First-principles data

r2SCAN+D3(BJ) run on ordered Hf0.5Zr0.5SeTe (P2/m), uniaxial strain ε = -2.4% along [001] finished: longest Te–neighbour distance in the first coordination sphere = 2.876 Å, mean strain normal to the load axis = 0.461 %
GFN1-xTB (tight binding) run on Al5B2P7 (Imm2), +3% biaxial strain in the (001) plane finished: strain energy per atom = 12.54 meV/atom, direction-averaged in-plane stress σ_ip (positive for tension) = 3.472 GPa
PET-MAD-S 1.6 (machine-learned potential) run on InGaAlP3 (P3m1) finished: formation energy = -0.51 eV/atom
GFN1-xTB (tight binding) run on Ge3Si5 (Amm2), -1% biaxial strain in the (100) plane finished: V/N = 22.5 Å³ per atom
GGA-PBEsol run on hexagonal close-packed rhenium finished: wavenumber of the lowest-lying optical phonon at the Brillouin zone centre (negative if imaginary) = 84.03 1/cm
vdW-DF-cx run on BaCaNb2O6 (Fm-3m) finished: V/N = 13.3 Å³ per atom
GGA-PBE run on Co4HfZrSi4 (C2/m), -1.6% biaxial strain in the (001) plane finished: mean density of states in a window of roughly ±0.2 eV centred on E_F = 0.553 states/eV per atom, strain energy per atom = 7.640 meV/atom, direction-averaged in-plane stress σ_ip (positive for tension) = -6.044 GPa
revTPSS run on PtNiGeSi (Pmn21) finished: mean density of states in a window of roughly ±0.2 eV centred on E_F = 0.258 states/eV per atom
HSE06@PBE run on BiSb3Se3Te3, two-dimensional structure, uniaxially strained in-plane by +3%, normal to a shortest lattice vector finished: calculated direct band gap = 1.376 eV
GLLB-SC run on rutile HfO2 (P42/mnm), +1% uniaxial strain along [110] finished: orientationally averaged effective hole mass (harmonic average) = 2.148 m₀
GGA-PBEsol run on Au2Cu2SnSb (I4mm) finished: unit-cell edge length a = 4.150 Å, c-axis lattice parameter = 12.55 Å, density ρ = 11.70 g/cm^3, mean nearest-neighbor separation = 2.668 Å
GGA-PBEsol run on AgInCu (Imm2) finished: formation energy = 0.03 eV/atom
AM05 run on ZrCd3 (Pm-3m) (remark: without LO-TO splitting) finished: highest Γ-point phonon frequency = 185 1/cm
HSE06 run on ordered W0.75Mo0.25Se2 (Imm2), (010)-plane biaxial strain: -2.25% finished: calculated direct band gap = 1.601 eV
rSCAN run on ZrSiC2 (P-6m2) (remark: doubtful: it includes the strain energy of another functional's geometry) finished: formation energy = 0.38 eV/atom
LDA (VWN) run on TaWS3Se (P3m1) finished: mean density of states in a window of roughly ±0.2 eV centred on E_F = 0.430 states/eV per atom
PBE0@PBE run on SrAl2B2O7 (R32) finished: calculated E_gap = 7.21 eV
GGA-PBE run on ordered Hf0.5Zr0.5 (P-6m2) finished: transverse sound velocity v_t of the polycrystalline aggregate = 2.173 km/s, Θ_D (elastic) = 254.2 K
AM05 run on cadmium thiogallate (Fd-3m), uniaxial strain ε = +2.4% along [001] (remark: doubtful) finished: orientationally averaged effective hole mass (harmonic average) = 0.699 m₀; vs experiment: unstrained CdGa2S4 (I-4): hole mass 0.59 m_e (single crystal, 10 K, analysis of measured exciton spectra)
r²SCAN run on titanium dioxide (P3121), uniaxial strain ε = -0.5% along [11-20] (remark: doubtful) finished: orientationally averaged effective hole mass (harmonic average) = 1.711 m₀; vs experiment: unstrained TiO2 (anatase, I41/amd): hole mass 0.8 m_e (298 K)
GGA-PBEsol run on CoAgAl2 (P4/mmm) finished: unit-cell edge length a = 2.849 Å, c-axis lattice parameter = 6.706 Å, density ρ = 6.732 g/cm^3, mean nearest-neighbor separation = 2.540 Å, shortest Co–X distance (X in the first shell) = 2.450 Å, longest Co–neighbour distance in the first coordination sphere = 2.450 Å
MACE-MPA-0 (machine-learned potential) run on potassium fluoride (Fm-3m), (001)-plane biaxial strain: +1.6% (remark: without LO-TO splitting) finished: highest Γ-point phonon frequency = 177 1/cm; vs experiment: unstrained KF (Fm-3m): highest zone-centre phonon 185.8 cm⁻¹
GGA-PBE run on NaNbS2 (P63/mmc) finished: G_H = 48.51 GPa, E_VRH = 120.3 GPa, single-crystal elastic constant C11 = 162.8 GPa, single-crystal elastic constant C12 = 51.25 GPa, single-crystal elastic constant C13 = 36.99 GPa
GGA-PBE run on lithium aluminum telluride (I-42d) (remark: doubtful) finished: m_e* = 0.44 m₀
RPBE run on molybdenum dioxide, two-dimensional structure, +2% equibiaxial in-plane strain finished: calculated direct band gap = 1.593 eV
PET-OMat-S (machine-learned potential) run on ordered HgS0.5Se0.25Te0.25 (P1), 46% unlike-species pairs, Cm ordering finished: V/N = 30.3 Å³ per atom
GGA-PBE run on ordered Sc0.4In0.2Al0.4N (R-3m) finished: compression modulus = 202 GPa
GGA-PBEsol run on VO2 (I4/mmm), +3% uniaxial strain along [001] finished: calculated E_gap = 0.00 eV; vs experiment: unstrained VO2 (monoclinic): band gap 0.7 eV (semiconducting phase below 68 C)
HSE06@PBE run on ordered CsCl0.25Br0.75 (Cmmm), (001)-plane biaxial strain: -0.5% finished: calculated direct band gap = 5.521 eV
MACE-MPA-0 (machine-learned potential) run on La3Mg (Pm-3m) finished: V/N = 34.0 Å³ per atom
GGA-PBEsol run on PbCaZr2O6 (Cmmm) finished: orientationally averaged effective hole mass (harmonic average) = 0.496 m₀
PET-OMAD-S+D3(BJ) (machine-learned potential) run on ordered AlSe0.5S0.5 (R3m), (0001)-plane biaxial strain: -1.2% finished: strain energy per atom = 2.442 meV/atom, direction-averaged in-plane stress σ_ip (positive for tension) = -1.534 GPa